Simulation summary

Fe2Ni (space group I4/mmm, No. 139)
functional: DFT-PBE
D(E) averaged from about 0.2 eV below to about 0.2 eV above EF: 0.804 states/eV per atom
average band velocity magnitude at EF: 3.584 10⁵ m/s
highest spin magnetic moment among all atomic sites: 2.542 μ_B

β-FeB (space group Pnma)
functional: revTPSS
D(E) averaged from about 0.2 eV below to about 0.2 eV above EF: 0.786 states/eV per atom
spin polarization around the Fermi energy: -57.82 %
highest spin magnetic moment among all atomic sites: 1.329 μ_B
lab value: ordered moment 1.1 μB (for Fe, 4 K, magnetisation)

platinum disulfide (PtS2), sheet
functional: DFT-PBEsol
mean in-plane stiffness (2D Young's modulus): 81.47 N/m

VSi4C5 (space group Imm2, No. 44)
functional: DFT-PBE
D(E) averaged from about 0.2 eV below to about 0.2 eV above EF: 0.290 states/eV per atom
spin polarization around the Fermi energy: 95.79 %
highest spin magnetic moment among all atomic sites: 1.079 μ_B

MnFeCo3Ni3 (space group R-3m, No. 166)
functional: SevenNet-0 (machine-learned potential)
volume per atom: 11.1 Å^3/atom

CuAu-type InGaAs2, -0.75% biaxial strain in the (001) plane
functional: DFT-HSE06
theoretical energy gap: 0.42 eV
lab value: unstrained Ga0.5In0.5As (alloy, F-43m): band gap 0.75 eV

La3Tl (space group Pm-3m), +2.4% biaxial strain in the (001) plane
functional: CHGNet 0.3.0 (machine-learned potential)
elastic strain energy: 0.246 meV per atom
mean in-plane normal stress in the tension-positive convention: 0.042 GPa

GeSi5 (space group Pmma, No. 51), -0.8% uniaxial strain along [010]
functional: HSE06@PBE
remark: doubtful: the k-points may have missed a band edge, or a crossing of bands
theoretical energy gap: 1.11 eV